Calculated properties

MACE-MPA-0 (machine-learned potential) predicts that orthorhombic TiTaGe2Si2 [F222, No. 22] has a GH of 118.2 GPa and a polycrystalline Young's modulus (Hill) of 291.4 GPa.

MACE-MPA-0 (machine-learned potential) predicts that NbRu3O8 [Cmmm] has a GH of 59.21 GPa and a polycrystalline Young's modulus (Hill) of 163.0 GPa.

GGA-PBE gives cubic ordered Ga0.25Sc0.75N [P-43m, No. 215] (on the lattice of GaY3N4) a GH of 43.14 GPa, a polycrystalline Young's modulus (Hill) of 104.4 GPa, a C11 of 106.8 GPa, a C12 of 36.73 GPa and a C44 of 49.60 GPa.

SevenNet-0 (machine-learned potential) predicts that YHF2 [P4/mmm] has a GH of 28.32 GPa, a polycrystalline Young's modulus (Hill) of 75.57 GPa, a C11 of 191.3 GPa, a C12 of 12.54 GPa, a C13 of 22.61 GPa and a C33 of 184.5 GPa.

PBE+D3(BJ) predicts that rhombohedral ordered GaTe0.5Se0.5 [R3m, No. 160] has a GH of 18.84 GPa, a polycrystalline Young's modulus (Hill) of 46.53 GPa, a C11 of 80.50 GPa, a C12 of 20.19 GPa and a C13 of 12.38 GPa.

PET-OMat-S (machine-learned potential) gives orthorhombic PtAuPd2Zn4 intermetallic [Pmmm, No. 47] a GH of 46.81 GPa and a polycrystalline Young's modulus (Hill) of 126.5 GPa.

PET-MAD-S 1.6+D3(BJ) (machine-learned potential) gives cubic CsPbBr3 [Pm-3m] (at 2 GPa) a GH of 10.03 GPa, a polycrystalline Young's modulus (Hill) of 27.02 GPa, a C11 of 64.71 GPa, a C12 of 11.87 GPa, a C44 of 4.53 GPa and an isotropic Poisson ratio (VRH) of 0.347. Measurements on CsPbBr3 (Pm-3m) find a C44 of 2.45 GPa (at 420 K, by inelastic neutron scattering, on a single crystal). Measurements on CsPbBr3 (Pnma) at ambient pressure find a Young's modulus of 15.8 GPa.

PET-OMAD-S (machine-learned potential) predicts that RuPt2Te6 [C2/m] has a GH of 20.50 GPa and a polycrystalline Young's modulus (Hill) of 55.48 GPa.

MACE-MPA-0 (machine-learned potential) gives ScBiAl2O6 [P4/mmm] a GH of 104.2 GPa, a polycrystalline Young's modulus (Hill) of 265.2 GPa, a C11 of 309.6 GPa, a C12 of 141.2 GPa, a C13 of 129.8 GPa and a C33 of 326.9 GPa.

PET-OMat-S (machine-learned potential) predicts that ScNi3 [Pm-3m] (on the lattice of ScPd3) has a GH of 33.05 GPa, a polycrystalline Young's modulus (Hill) of 74.74 GPa, a C11 of 67.15 GPa, a C12 of 17.02 GPa, a C44 of 39.77 GPa and an isotropic Poisson ratio (VRH) of 0.131.

LDA gives rock-salt BaTe [Fm-3m, No. 225] a GH of 19.96 GPa, a polycrystalline Young's modulus (Hill) of 50.76 GPa, a C11 of 92.85 GPa, a C12 of 9.08 GPa and a C44 of 11.54 GPa.

MACE-MPA-0 (machine-learned potential) gives cubic MnZrF6 a GH of 25.08 GPa, a polycrystalline Young's modulus (Hill) of 68.32 GPa, a C11 of 173.8 GPa, a C12 of 36.75 GPa, a C44 of 10.79 GPa and an isotropic Poisson ratio (VRH) of 0.362.